Computed values

| compound | symmetry | system | experiment | functional | result |
|---|---|---|---|---|---|
| Fe2SiO4 spinel | - | on the lattice of Pd2SiO4 | - | PBEsol | net moment 1.14 μB/atom |
| ordered W0.5Mo0.5O3 | - | ultrathin sheet, +1.6% biaxial strain in its plane | - | PBEsol | mean distance to the nearest neighbour 1.812 Å; height between the outermost atoms 6.263 Å; shortest distance from W to its first shell of neighbours 1.698 Å; longest distance from W to its first shell of neighbours 1.958 Å |
| body-centered cubic Ni | - | at 5 GPa | Ni (Fm-3m) at ambient pressure: band gap 0 eV (a metal, no gap) | WC | calculated band gap 0.00 eV |
| B2 ScPt | - | - | a = 3.268 Å (CsCl type) | PBEsol | density 11.48 g/cm³; mean distance to the nearest neighbour 2.825 Å; lattice constant a 3.263 Å; mean distance from the Pt site to its 8 nearest neighbours 2.825 Å |
| GeSi3C3Sn | P3m1 | -1% uniaxial strain along [1-100] | - | revPBE+D3(BJ) | density of states within about 0.2 eV of the Fermi level 0.175 states/eV per atom |
| NbNBr | P-3m1 | - | - | LDA | energy of formation -0.79 eV/atom |
| BaHfN2 | R3m | - | - | MACE-MPA-0 (machine-learned potential) | energy of formation -1.01 eV/atom |
| K2CuF4 | P21/c | - | K2CuF4 (I4/mmm): volume 15.64 Å³/atom (diffraction) | CHGNet 0.3.0 (machine-learned potential) | volume 17.5 Å³/atom |